## wurtzite MgTe, interstitial Cu (Cuᵢ)
r2SCAN+rVV10 results
ΔV_rel(Cu_i): 7.7 Å³

## Ca₃₂N₃₂SnTi₇ [No. 1], (1 1̄ 1) facet
r²SCAN results
remark: may be polar
surface energy per unit area: 1.2 J/m^2

## CrGeO₅Sm [No. 55]
r2SCAN+U results
remark: 4f moments left out
magnetic moment: 0.0 μB/atom

## NSc₂Zn [No. 129], neutral N vacancy (V_N), N-rich
r²SCAN results
E_f: 4.5 eV

## Ni₃O₆Te [No. 146]
r²SCAN results
remark: the magnetic order is undecided
maximum magnetic moment on an individual atom: 1.63 μB
saturation magnetization: 0.00 T
energy gain of the FM state over the most stable alternative spin configuration: -18 meV per magnetic atom
observed: ordered moment 2.03 μB (for Ni, neutron powder diffraction)

## Al₅Ni₃Zr₂ [No. 160]
r²SCAN results
magnetic moment: 0.0 μB/atom

## BiO₄₈Sc₇Sr₁₆W₈ [No. 2]
r2SCAN+U results
remark: the magnetic order is undecided
maximum magnetic moment on an individual atom: 0.44 μB
saturation magnetization: 0.09 T
energy gain of the FM state over the most stable alternative spin configuration: 0.0 meV per magnetic atom

## GaSnSr [No. 194]
GGA-PBEsol results
volume per atom: 27 Å3/atom
observed: volume 27.91 Å³/atom (diffraction)

## Ag₂CrF₈ [No. 2]
r²SCAN results
calculated density: 4.99 g cm⁻³
decomposition energy ΔE_d (compound minus competing phases): 55 meV/atom
cohesion energy: 3.40 eV atom⁻¹

## CsCl-type MgRh [No. 221], interstitial He (Heᵢ)
r²SCAN results
single-atom helium binding energy in the host: -3.15 eV

## K2TeSe3 [P21/c]
r2SCAN+rVV10 results
calculated energy band gap: 2.0 eV

## Sc2CoAgSn2 [P21/m], (10-1) surface, slab: large
RPBE results
E_ads(O) from RPBE: -2.255 eV
energy of adsorption of OOH (GGA-RPBE): 1.76 eV
RPBE adsorption energy difference ΔE_O − ΔE_OOH: -4.02 eV

## Ba₃In₄Ir₄ [No. 217], compare: mixture
GGA-PBEsol results
V_0 (PBEsol): 25.27 Å3/atom
PBEsol formation enthalpy ΔH_f at 0 K: -0.309 eV atom⁻¹

## GeO₅Pb₃ [No. 4]
HSE results
magnetic moment: 0.0 μB/atom

## AsGePr₂ [No. 63]
r²SCAN results
volume per atom: 27 Å3/atom

## CdGeO3 ilmenite [R-3]
r2SCAN, without spin-orbit coupling, over all directions results
effective mass of electrons: 0.23 m_0

## Ba₃O₈Ta₂ [No. 166]
r²SCAN results
B_0: 75 GPa

## NdCrO4 [I41/amd]
PBE0 results
remark: 4f moments left out
maximum magnetic moment on an individual atom: 0.74 μB
saturation magnetization: 0.00 T
energy gain of the FM state over the most stable alternative spin configuration: -17 meV per magnetic atom
observed: ordered moment 0.66 μB (for Cr, at 2 K, by neutron diffraction, on a powder)

## BaCa₂O₃ [No. 164]
r²SCAN results
ΔH_f: -3.0 eV atom⁻¹

## ReOs [Pmma], (311) surface
r²SCAN results
surface energy per unit area: 3.8 J/m^2

## CuGe₈Sn₃Te₁₂ [No. 8]
r2SCAN+rVV10 results
calculated density: 6.13 g cm⁻³
decomposition energy ΔE_d (compound minus competing phases): 54 meV/atom
cohesion energy: 3.28 eV atom⁻¹
D(E_F): 0.26 per eV per atom

## Ba₆F₂₆Mg₇ [No. 71]
r²SCAN results
volume per atom: 14 Å3/atom

## LiNa₂Ni₃O₆ [No. 2]
r2SCAN+U results
maximum magnetic moment on an individual atom: 1.00 μB
saturation magnetization: 0.00 T
energy gain of the FM state over the most stable alternative spin configuration: -4 meV per magnetic atom

## O₉RaSi₄ [No. 188]
r²SCAN results
magnetic moment: 0.0 μB/atom